First-principles data

When Tl2CO3 (space group C2/m) is calculated with hybrid DFT (HSE06), the net spin moment is 0.0 Bohr magnetons per atom.

When KNiP (space group I4/mmm) is calculated with DFT-PBEsol, the average volume per atom is 22 Å³ per atom.

We ran r²SCAN+rVV10 on chalcopyrite MgSnP2 and found that its formation energy per atom is -0.4 eV/atom.

We ran phonons alone in PBEsol, at 300 K on ZrNbB4 (space group #191) and found that its electron mean free path at 300 K is 16.6 nm.

We ran r²SCAN+rVV10 on TmAgS2 (space group Pmma) (remark: 4f moments left out) and found that its net spin moment is 0.0 Bohr magnetons per atom.

We ran DFT (r2SCAN) on KCd(NO2)3 (space group #146) and found that its calculated density is 3.20 g/cm3, its energy above the convex hull of competing phases is 112 meV per atom and its cohesive energy E_c is 3.73 eV/atom.

We ran DFT (r2SCAN) on D019 MgCd3 (space group #194) and found that its calculated density is 7.17 g/cm3, its energy above the convex hull of competing phases is -10 meV per atom and its DOS at the Fermi level is 0.25 per eV per atom.

We ran r²SCAN, of the electrons alone, at long wavelengths on SrS4O13 (space group C2/c) and found that its birefringence Δn is 0.054 and its index of refraction (n) is 1.539.

When thallium indium sulfide-II is calculated with r²SCAN+rVV10, the net spin moment is 0.0 Bohr magnetons per atom.

We ran DFT (r2SCAN) on Sc2OsB2 (space group #71) and found that its net spin moment is 0.0 Bohr magnetons per atom.

When CsAu (space group Pm-3m) is calculated with QSGW, the minimum vertical gap E_g,dir in qsGW is 3.35 eV.

In experiments on NaSnAs (P63mc), the band gap is 0.65 eV (powder, diffuse reflectance). When NaSnAs (space group #29) is calculated with hybrid DFT (HSE06), the calculated E_g is 0.9 eV.

We ran DFT (r2SCAN) on thallium monofluoride (TlF) (space group #63) and found that its ε_∞ is 4.06.

We ran hybrid DFT (HSE06) on Na2TiWO6 (space group #146) and found that its calculated minimum vertical gap between the valence and conduction bands is 5.38 eV and its calculated density is 5.07 g/cm3.

We ran DFT (r2SCAN) on SrPbAlNbO6 (space group #216) and found that its average volume per atom is 12 Å³ per atom.

Experiment gives BaF2 (Fm-3m) an electronic permittivity of 2.157 (fluorite, 80 K). When cubic BaF2 (space group Fm-3m) is calculated with DFT (r2SCAN), the ε_∞ is 2.27, the lowest zone-center optical phonon frequency is 185 cm-1 and the highest optical phonon frequency for q → 0 including the nonanalytic term is 340 cm-1.

We ran r²SCAN+rVV10 on NaZnP (space group P4/nmm) and found that its calculated Kane parameter E_p for the transition across the lowest direct bandgap is 0.00 eV.

We ran DFT (r2SCAN) on LaPtP (space group #194) and found that its formation energy per atom is -1.6 eV/atom.

When Ba5HgGe2 (space group #140) is calculated with DFT (r2SCAN), the formation energy per atom is -0.6 eV/atom.

We ran r²SCAN+rVV10 on NaBaScH6 (space group #174) and found that its average volume per atom is 12 Å³ per atom.

Experimentally, LiPbPO4 (Pna21) has a volume of 13.03 Å³/atom (diffraction). When LiPbPO4 (space group #9) is calculated with DFT-PBEsol, the average volume per atom is 13 Å³ per atom.

When layered perovskite KSr2Nb3O10 is calculated with DFT (r2SCAN), the ε_∞ is 4.16, the frequency of the lowest-lying optical mode is -8 cm-1 and the highest optical phonon frequency for q → 0 including the nonanalytic term is 946 cm-1.

When cubic dicalcium germanide (temperature: 300) is calculated with DFT (r2SCAN), the lattice thermal conductivity along the most conductive direction at 300 K (BTE, r2SCAN) is 6.52 W/m·K, the average lattice thermal conductivity κ_L at 300 K without isotope scattering (Boltzmann transport equation, r2SCAN) is 6.77 W/m·K, the four-phonon (4ph) share of scattering among the phonons responsible for heat transport at 300 K from the Peierls–Boltzmann equation in r2SCAN is 9 % and the phonon mean free path at 50% cumulative lattice thermal conductivity at 300 K (BTE, r2SCAN) is 14.6 nm.

We ran r²SCAN+rVV10 on ditellurium chloride (Te2Cl) (space group #62) and found that its average volume per atom is 31 Å³ per atom.